Calculated properties

With DFT-PBE, we obtain for CNRuW (Pmm2) (on the lattice of TaWCN) a DOS near EF (about ±0.2 eV) of 0.844 states/eV per atom and an avg. Fermi velocity vF of 2.863 10⁵ m/s.
With GFN1-xTB (tight binding), we obtain for S3SeTiW (P3m1) an average volume per atom of 17.3 Å3/atom.
In the lab, Ga2Pt (Fm-3m) shows a volume of 17.21 Å³/atom (diffraction). Calculations on Ga2Pt (P4/mmm) with DFT-PBE yield an average volume per atom of 18.7 Å3/atom.
Calculations on AuBi6Ga3In2 (P3m1) with DFT-r2SCAN yield a calculated bandgap energy of 0.00 eV.
Calculations on Mg14SbSn (Amm2) (-1.6% biaxial strain in the (001) plane) with PET-OMat-S (machine-learned potential) yield an average volume per atom of 22.7 Å3/atom.
Calculations on KLaTi2O6 (Amm2) with GW (G0W0 from PBE) yield a calculated bandgap energy of 3.36 eV.
Calculations on Ba2S6TiV (P-3m1) (-0.75% uniaxial strain along [11-20]) with DFT-PBEsol yield a cell length a of 6.663 Å, a lattice parameter c of 5.579 Å, a volumetric mass density of 4.403 g/cc, a mean nearest-neighbor separation of 2.556 Å, a minimum distance from Ba to its nearest neighbors of 3.306 Å and a maximum distance from Ba to its first-shell neighbors of 3.432 Å.
With r²SCAN+D4, we obtain for AlAsGa2P2 (P3m1) a reciprocal of the direction-averaged inverse hole effective mass of 0.224 m_0.
Calculations on STeV (P-3m1) with r²SCAN+rVV10 yield a calculated bandgap energy of 0.00 eV.
With DFT-PBE, we obtain for GeWO5 (I4mm) (at 8 GPa) a cell length a of 5.064 Å, a lattice parameter c of 8.522 Å, a volumetric mass density of 5.114 g/cc and a mean nearest-neighbor separation of 1.789 Å.
With DFT-PBEsol, we obtain for KScTi2O6 (I-42m) a cell length a of 5.287 Å, a lattice parameter c of 7.796 Å, a volumetric mass density of 4.202 g/cc, a mean nearest-neighbor separation of 2.040 Å, a minimum distance from O to its nearest neighbors of 1.949 Å and a maximum distance from O to its first-shell neighbors of 2.135 Å.
With DFT-r2SCAN, we obtain for GeSi2O6 (C2) (remark: doubtful) a reciprocal of the direction-averaged inverse hole effective mass of 3.550 m_0.